DFT results

Compound	Space group	Functional	V/N [Å³/atom]	expt.
ZrCrOF5	Cmcm, orthorhombic	PBE	16.2	-
U2MnO2Se3	I4/mmm, tetragonal	r2SCAN	19.3	-
Fe2AcP2	I4/mmm, tetragonal	r2SCAN+rVV10	17.7	-
manganese molybdate	Cmcm, orthorhombic	PBE	14.3	MnMoO4 (C2/m): volume 14.23 Å³/atom (diffraction)
Cs3NiO2(O2)2	P-1	r2SCAN+U	22.7	-
Na2B3F11	C2, monoclinic	PBE	19.2	-
Pd2TlTe3	R-3m, rhombohedral	r2SCAN	28.7	-
Ir2BaB2	I4/mmm, tetragonal	r2SCAN	17.8	-
Cu3OsHo4	Im-3m, cubic	r2SCAN	19.8	-
CoO3H3	P1, triclinic	r2SCAN+U+rVV10	7.1	-
PdBi2	I4/mmm	PBE	25.5	volume 24.46 Å³/atom (diffraction)
delafossite CuYO2	R-3m, rhombohedral	PBE	15.6	-
Ni2Mg3Sb	Fmm2, orthorhombic	PBE	17.5	-
CsLa3O5	R3m	r2SCAN	19.0	-
BiLaNa2Te4	C2/m, monoclinic	HSE06+D3	31.2	-
OsNi2WTa4	P4mm, tetragonal	PBE	15.6	-